According to HSE06, K3Cu3As2 in R-3m has a calculated least direct gap of 2.06 eV.
At the r²SCAN level, InF3 in R-3c shows a static dielectric constant of 6.
At the r²SCAN level, SrAu3Ge in I4mm shows a volume of 22 Å³ per atom. In the lab, SrAu3Ge (P4/nmm) shows a volume of 21.52 Å³/atom (110 K, diffraction).
According to r2SCAN+rVV10, HfAs in P63/mmc has a calculated band gap of 0.0 eV.
At the r²SCAN level, CaPd3 in Pm-3m shows an energy above competing phases of 49 meV/atom and a states at Fermi level of 0.72 per eV per atom.
At the r²SCAN level, ZnF2 in I41/amd shows a volume of 13 Å³ per atom. As measured, ZnF2 (P42/mnm) has a volume of 11.56 Å³/atom (diffraction).
According to HSE06, TaO(PO4) in P4/n has a calculated least direct gap of 5.98 eV.
At the r²SCAN level, Li4ScF7 in F-43m shows a shear modulus of 17 GPa and a Young's modulus of 47 GPa.